DFT results

AM05 predicts that B19 TiAu martensite (remark: doubtful: the result may owe much to the strain of another method's geometry) has a largest atomic spin magnetic moment of 0.422 μB. When it is measured, the ordered moment is 0.15 μB (orthorhombic Pmma, for Ti, neutron diffraction).
HSEsol predicts that Mg$_2$Cd$_2$CoCu$_3$ (P4/mmm) (2/2 superlattice) (remark: doubtful: differences from other cells or methods may come from unequal k-meshes, smearings or other settings) has a largest atomic spin magnetic moment of 1.917 μB.
r2SCAN meta-GGA gives MnO$_{4}$W (Cmcm) (remark: not the ground state) a largest atomic spin magnetic moment of 4.322 μB. In experiments on MnO4W (P2/c), the ordered moment is 4.42 μB (for Mn).
DFT (PBEsol) predicts that GdTaO$_4$ (gadolinium tantalate) (P2/c) has a largest atomic spin magnetic moment of 6.784 μB.
r2SCAN+rVV10 gives a sheet of CrSCl (chromium sulfide chloride) (two monolayers in the same orientation, chlorine above chlorine) a largest atomic spin magnetic moment of 2.919 μB and an adhesion energy between the two layers of 0.238 J/m2.
HISS predicts that Gd$_2$VAsO$_8$ (I$\bar{4}$m2) (1/1 superlattice) has a largest atomic spin magnetic moment of 6.941 μB.
r2SCAN meta-GGA predicts that MgMnSe$_2$ (P4/mmm) (3/3 superlattice) (remark: not the ground state) has a largest atomic spin magnetic moment of 4.622 μB.
vdW-DF-C09 gives NaCuMnTeSe (P3m1) (1/1 superlattice) a largest atomic spin magnetic moment of 4.384 μB.
PBE0-1/3 predicts that LaCmBr$_3$Cl$_3$ (P$\bar{6}$) (1/1 superlattice) has a largest atomic spin magnetic moment of 6.774 μB.
HSE06 hybrid DFT gives Na$_2$ZnFeF$_6$ (C2/m) (1/1 superlattice) a largest atomic spin magnetic moment of 3.728 μB.
PBEsol+SOC gives TiAg (Pmma) (remark: doubtful: the result may owe much to the strain of another method's geometry) a largest atomic spin magnetic moment of 0.818 μB.
HSE06 hybrid DFT predicts that MnPtSe$_2$S$_2$ (P2/m) (4/4 superlattice) has a largest atomic spin magnetic moment of 3.677 μB.
HSE06 hybrid DFT predicts that MnSeS (P3m1) (3/3 superlattice) has a largest atomic spin magnetic moment of 3.623 μB.
mTASK predicts that CrWMn$_2$O$_8$ (Amm2) (1/1 superlattice) has a largest atomic spin magnetic moment of 4.521 μB.
TPSSh gives KGdS$_2$ (R$\bar{3}$m) a largest atomic spin magnetic moment of 6.749 μB.
PBEsol+U predicts that Eu$_2$Li$_2$Te$_2$HF (P$\bar{4}$m2) (1/1 superlattice) has a largest atomic spin magnetic moment of 6.739 μB.
DFT (PBEsol) predicts that Mg4Co2Zn3Cd3 (R-3m) (2 + 2 superlattice) (remark: doubtful) has a largest atomic spin magnetic moment of 0.754 μB.
HSE06 hybrid DFT gives VSnO$_4$ (Cmmm) (1/1 superlattice) a largest atomic spin magnetic moment of 0.881 μB.
rev-vdW-DF2 gives a sheet of NpO2F2 (two layers, parallel, O over F) a largest atomic spin magnetic moment of 1.089 μB and an adhesion energy between the two layers of 0.148 J/m2.
HSE06 hybrid DFT gives KGdSeS (P2/m) a largest atomic spin magnetic moment of 7.020 μB.